DFT (PBEsol) predicts that MnFeCr4S8 in F-43m (-3% [110] uniaxial strain) (remark: not the ground state) has a total magnetic moment per atom of 1.43 μB per atom. AM05 predicts that Sr2ZrMnO6 in P4/mmm (remark: not the ground state) has a total magnetic moment per atom of 0.30 μB per atom. PBE+U gives NaPbMnF6 in P321 a total magnetic moment per atom of 0.44 μB per atom. PBE+U predicts that AgNiNbO4 in P4_322 has a total magnetic moment per atom of 0.29 μB per atom. WC predicts that Pt3Fe2Ni5 in P4/mmm has a total magnetic moment per atom of 0.94 μB per atom. PBE+U gives Cd3RhCrO6 in R-3c a total magnetic moment per atom of 0.00 μB per atom. DFT (LDA) predicts that Fe3Co2Pd2 in R3m (-1.2% [0001] uniaxial strain) has a total magnetic moment per atom of 1.55 μB per atom. DFT (r2SCAN) gives MnTe in P6_3/mmc ((0001) plane strained biaxially by +2.4%) a total magnetic moment per atom of 1.68 μB per atom. DFT (PBE) predicts that alabandite (MnS) (remark: not the ground state) has a total magnetic moment per atom of 2.31 μB per atom. DFT (PBEsol) gives ordered NaMnAs0.5P0.5 in P4mm (remark: not the ground state) a total magnetic moment per atom of 0.51 μB per atom. DFT (LDA) predicts that FeCo2Ni in P4/mmm has a total magnetic moment per atom of 1.59 μB per atom. WC predicts that Li2VSe2 in P-4m2 has a total magnetic moment per atom of 0.60 μB per atom. DFT (PBEsol) gives CoPdCu in P-3m1 a total magnetic moment per atom of 0.66 μB per atom. When unstrained SrRuO3 (Pnma) is measured, the saturation moment per atom is 0.32 μB. RPBE gives tetragonal SrRuO3 in I4/mcm ((001) plane strained biaxially by +2%) a total magnetic moment per atom of 0.37 μB per atom. LDA (VWN) gives Co2Rh in P-3m1 a total magnetic moment per atom of 1.27 μB per atom. r²SCAN+rVV10 gives Ca2Mn2N in P4/mmm (+1% equibiaxial strain in (001), other strain components zero) a total magnetic moment per atom of 0.00 μB per atom. DFT (LDA) predicts that SrCo2As2 in I4/mmm has a total magnetic moment per atom of 0.12 μB per atom. DFT (PBE) gives CoCuAl2 in P4/mmm (pressurized to 8 GPa) a total magnetic moment per atom of 0.10 μB per atom. DFT (r2SCAN) predicts that EuSrHfZrO6 in F-43m has a total magnetic moment per atom of 0.70 μB per atom. revPBE gives Fe6SnAs in P-6m2 a total magnetic moment per atom of 1.81 μB per atom. DFT (PBEsol) gives RuCo3Si4 in R3 ((0001) plane strained biaxially by +2%) a total magnetic moment per atom of 0.10 μB per atom. In the lab, unstrained EuO (cubic, Fm-3m) shows a saturation moment per atom of 3.5 μB. DFT (LDA) gives EuO in Fm-3m (-0.5% uniaxial strain along [111]) a total magnetic moment per atom of 3.45 μB per atom. DFT (LDA) predicts that La3FeAl2O9 in P4/mmm (+2% [001] uniaxial strain) has a total magnetic moment per atom of 0.17 μB per atom. DFT (r2SCAN) gives Sn2FeTaO6 in Fm-3m (remark: not the ground state) a total magnetic moment per atom of 0.50 μB per atom. DFT (PBE) gives Co6CrGe6 in P6/mmm a total magnetic moment per atom of 0.00 μB per atom. DFT (PBE) predicts that Tb2BiO2 in I4/mmm (+3% biaxial strain in the (100) plane) has a total magnetic moment per atom of 2.37 μB per atom. When BiFeO3 (perovskite) is measured, the saturation moment per atom is 0.01 μB (in a saturating field, 5 K, weak ferromagnetism of canted antiferromagnet, epitaxial film, SQUID magnetometry). r²SCANh predicts that rhombohedral BiFeO3 in R3c (+2% uniaxial strain along [0001]) has a total magnetic moment per atom of 0.00 μB per atom. DFT (PBEsol) gives Cu2FeSnSe4 in I-42m (-1.5% [110] uniaxial strain) a total magnetic moment per atom of 0.45 μB per atom. In experiments on FeCo2Ge (Fm-3m) at ambient pressure, the saturation moment per atom is 1.525 μB (polycrystal, magnetometry). DFT (LDA) predicts that Heusler FeCo2Ge in Fm-3m (pressurized to 10 GPa) has a total magnetic moment per atom of 1.28 μB per atom. DFT (PBEsol) predicts that RuCoPdNi in Pmmm has a total magnetic moment per atom of 1.02 μB per atom. Experiment gives LiCuVO4 (Imma) a saturation moment per atom of 0.1643 μB (single crystal, in a saturating field, along c, 1.3 K, pulsed-field magnetisation). DFT (r2SCAN) predicts that LiCuVO4 in Imma has a total magnetic moment per atom of 0.14 μB per atom. DFT (PBE) predicts that IrCo2 in I4/mcm has a total magnetic moment per atom of 1.18 μB per atom.